Simulation summary

[PBEsol] rocksalt OSr, at p = 4 GPa (remark: without LO-TO splitting): highest zone-center phonon frequency = 230 cm⁻¹ [experiment: OSr (Fm-3m) at ambient pressure: highest zone-centre phonon 224 cm⁻¹]
[r2SCAN] Au [Fm-3m], +1.5% uniaxial strain along [001]: density of states within about 0.2 eV of the Fermi level = 0.270 states/eV per atom, mean Fermi velocity = 14.27 10⁵ m/s, Drude plasma energy (mean over directions) = 9.133 eV, Drude plasma energy (in the basal plane) = 9.130 eV, Drude plasma energy (along c) = 9.138 eV, resistivity times mean free path, ρλ (mean over directions) = 8.520 10⁻¹⁶ Ω m² [experiment: unstrained Au (Fm-3m): plasma energy 8.7 eV, plasma energy 8.6 eV (Drude model)]
[r2SCAN] orthorhombic tridymite (O₂Si) [C222₁, no. 20], uniaxial strain ∥ [100]: -0.8%: volume = 15 Å³ per atom [experiment: unstrained O2Si (C2221): volume 15.08 Å³/atom (diffraction)]
[HSEsol+SOC] LiYTe2 [I41/amd]: elastic constant C13 = 15.07 GPa, elastic constant C33 = 62.09 GPa, elastic constant C44 = 20.34 GPa, Poisson's ratio (Hill average) = 0.236, longitudinal speed of sound in a polycrystal = 3.836 km/s, transverse speed of sound in a polycrystal = 2.253 km/s
[LDA] trigonal cesium thallium iodide (CsTl₂I₃) [P3̄m1, no. 164]: mean electron effective mass = 0.34 electron masses
[TASK] rhombohedral ClCsF₆ [R3̄, no. 148] (remark: doubtful): hole mass (harmonic mean over directions) = 5.902 m_e
[M11] rhombohedral sodium lithium antimonide (NaLi₂Sb) [R3m, no. 160]: calculated band gap = 4.8 eV
[LDA] rhombohedral As₂BiSb [R3m, no. 160], uniaxial strain ∥ [11̄00]: +0.5%: lowest optical phonon at the zone centre (negative if imaginary) = 50.76 cm⁻¹
[optB88-vdW] orthorhombic Cd₃Hg₃Se₂Te₄ [C222, no. 21] (remark: doubtful: it includes the strain energy of another functional's geometry): energy of mixing from Hg3SeTe2 and Cd3SeTe2 in the I-4m2 structure = 3.764 meV/atom
[SCAN] rhombohedral AsAuGe [R3m, no. 160], constrained to the AuSiAs lattice: calculated band gap = 0.4 eV
[r²SCAN+D3(BJ)-ATM] monoclinic Ag₂O₆PV [C2/m, no. 12]: mean electronic relative permittivity = 4.594, long-wavelength refractive index (mean over directions) = 2.143
[r2SCAN] tetragonal B₂NP [I4̄2d, no. 122]: volume = 9 Å³ per atom
[r2SCAN] monoclinic potassium thallium indium chloride (KTlIn₂Cl₄) [P2/m, no. 10], constrained to the RbTlIn₂Cl₄ lattice: mean distance to the nearest neighbour = 3.209 Å, mean distance from the K site to its 6 nearest neighbours = 3.192 Å
[PBEsol] rhombohedral Al₅N₂P₂Sb [R3m, no. 160], uniaxial [112̄0] strain of +2.25%, laterally clamped: calculated band gap = 0.0 eV
[PET-OMat-S (machine-learned potential)] tetragonal barium gold phosphide (BaAu₂P₄) [I4/mmm, no. 139]: formation energy = -0.4 eV per atom
[r2SCAN] CsGaTe2 [C2/c]: lowest optical phonon at the zone centre (negative if imaginary) = 16.61 cm⁻¹, mean electronic relative permittivity = 4.861, long-wavelength refractive index (mean over directions) = 2.205
[HSE06] ScZrW4 [F-43m] (remark: without LO-TO splitting): highest zone-center phonon frequency = 252 cm⁻¹
[TM] α-BiFeO₃, uniaxial strain ∥ [0001]: -0.5%: net magnetic moment = 0.0 μB per atom [experiment: BiFeO3 (perovskite): saturation moment per atom 0.01 μB (in a saturating field, 5 K, weak ferromagnetism of canted antiferromagnet, epitaxial film, SQUID magnetometry)]
[N12] triclinic AlPS₂Se₂ [P1, no. 1]: hole mass (harmonic mean over directions) = 0.996 m_e
[HSE06] cubic intermetallic RhPb₂ [Fm3̄m, no. 225]: volume = 24 Å³ per atom [experiment: RhPb2 (I4/mcm): volume 21.64 Å³/atom (diffraction)]
[v2-sregTM] MgZn3S2Te2 [R3m]: calculated smallest direct gap = 0.759 eV
[HSE06] cubic sodium lead zinc fluoride (Na₂PbZnF₆) [Fm3̄m, no. 225]: calculated band gap = 4.6 eV
[PBEsol] Hf2Ti4CN5 [P3m1]: lowest optical phonon at the zone centre (negative if imaginary) = 96.02 cm⁻¹, resistivity from phonons at 300 K (in the basal plane) = 20.43 μΩ cm, resistivity from phonons at 300 K (along c) = 24.31 μΩ cm, electron-phonon coupling constant λ = 0.644, electrons' mean free path at 300 K = 4.557 nm
[PET-OMAD-S (machine-learned potential)] tetragonal zirconium niobium vanadium germanide (ZrNbV₂Ge₂) [P4mm, no. 99] (remark: without LO-TO splitting): highest zone-center phonon frequency = 301 cm⁻¹